Sr₂SeH₂ in #139 by AM05 => static dielectric constant 13.4
CaMgW₂O₈ in #82 by r²SCAN => static dielectric constant 19.3
YGe₂TaO₈ in #119 by PBEsol => static dielectric constant 14.8
KTlSeS in #46 by r²SCAN => static dielectric constant 11.4
BeCdZn2S4 in Amm2 by r²SCAN => static dielectric constant 8.8
Cs₃Rb₃H₃BrCl₂ in #8 by PBEsol => static dielectric constant 7.3
silver aluminum telluride in #166 by r²SCAN => static dielectric constant 11.6
MgCdZnO₃ in #164 by PBEsol (remark: doubtful) => static dielectric constant 19.1
SrPdCl₆ in #148 by r²SCAN => static dielectric constant 7.6
CsRbAu₂F₈ in #44 by r²SCAN => static dielectric constant 5.8
wolframite-type indium vanadate in #13 by r²SCAN => static dielectric constant 29.8
FrKF2 in R-3m by PBEsol => static dielectric constant 9.1
NaGaGeO₄ in #82 by r²SCAN => static dielectric constant 6.2
BaSrBi₂O₂S₃ in #8 by PBEsol => static dielectric constant 39.6
beryllium oxide in #136, +4.5% isotropic strain within the (110) plane by r2SCAN+D3(BJ) => static dielectric constant 7.5 [lab value: unstrained BeO (P63mc): static permittivity = 7.35 (293 K, dielectric measurement at 2 MHz)]
chalcopyrite zinc silicon arsenide, P = 2 GPa by r²SCAN => static dielectric constant 12.3
lead sesquioxide in #14, P = 8 GPa by r²SCAN => static dielectric constant 29.0 [lab value: Pb2O3 (P21/c) at ambient pressure: static permittivity = 15 (powder, 300 K, dielectric measurement)]
Sr₄Se₂BrCl₃ in #8, using the Sr₄Te₂BrCl₃ cell parameters by PBEsol => static dielectric constant 12.0
LiLu₂NbO₆ in #146 by PBEsol => static dielectric constant 17.1
TlAg₂InCl₆ in #148 by r²SCAN => static dielectric constant 9.0
Mg₂Zn₃S₂Te₃ in #44 by r²SCAN => static dielectric constant 9.2
Cd2Mg2SSe3 in P3m1 by r2SCAN+D3(BJ) => static dielectric constant 7.8
BeCd3Se4 in I-42m by PBEsol (remark: doubtful) => static dielectric constant 10.7
Mg₄ZnS₂Se₃ in #44, (001) biaxial strain, ε∥ = +1.5%, ε⊥ = 0 by PBEsol => static dielectric constant 7.8